DFT results

At the PET-OMat-S+D3(BJ) (machine-learned potential) level, BiS2Sb3Te4 (#160) shows a V/N of 29.6 Å³ per atom.
According to r²SCAN, ScBa2Cu3O7 (Pmmm) (at 2 GPa) has a computed bandgap energy of 0.00 eV.
According to SevenNet-l3i5 (machine-learned potential), GePbRh6 (#187) has a V/N of 15.4 Å³ per atom.
According to PBE, AlGaO3 (#148) (+0.8% biaxial strain parallel to (0001)) has a lowest Γ-point phonon frequency excluding acoustic modes (imaginary reported as negative) of 165.1 1/cm.
According to PBEsol, cubic perovskite EuO3Ti has a lattice constant a of 3.879 Å, a crystallographic density D_x of 7.052 g/cm^3, an average nearest-neighbor distance ⟨d_NN⟩ of 2.100 Å, a shortest bond length from Eu to its first coordination sphere of 2.743 Å and a maximum first-shell Eu–neighbour separation r_max of 2.743 Å. When EuO3Ti (Pm-3m) is measured, a = 3.905 Å (cubic perovskite) and the density is 6.952 g/cm³ (perovskite type, X-ray cell volume).
According to GFN1-xTB (tight binding), Mo3SnS8 (Pmm2) (remark: doubtful: it relaxed to a cell whose proportions differ from the given one's by over 8%) has a D(E) averaged from about 0.4 eV below to about 0.4 eV above E_F of 0.182 states/eV per atom, a Voigt–Reuss–Hill shear modulus of 20.82 GPa and a VRH Young's modulus of 55.10 GPa.
At the LDA level, ordered Sn1.5Ge1.5N4 (#6) shows an electron effective mass of 0.19 m₀.
According to PBE+D3(BJ), Cs2F6InRb (#225) (-4.5% strain along the [111] axis, no transverse cell relaxation) has an electron effective mass of 0.51 m₀.
According to PBE, K4S4Sn (#215) (+1.5% equibiaxial strain in (001), other strain components zero) has an average nearest-neighbor distance ⟨d_NN⟩ of 2.803 Å, a shortest bond length from Sn to its first coordination sphere of 2.438 Å and a maximum first-shell Sn–neighbour separation r_max of 2.438 Å.
According to MACE-MPA-0 (machine-learned potential), HgIn (#166) has a V/N of 27.1 Å³ per atom. When it is measured, the volume is 24.25 Å³/atom (diffraction).
At the SCC-DFTB (tight binding) level, 4H diamond (C) (P63/mmc) shows a Debye temperature (elastic) of 2318 K. Measurements on C (diamond, Fd-3m) find a Debye temperature of 2240 K.
At the HSE06 level, O3SrTi (#221) (at the lattice parameters of SrHfO3) shows a computed bandgap energy of 2.84 eV. In experiments on unstrained O3SrTi (cubic perovskite, Pm-3m), the band gap is 3.2 eV.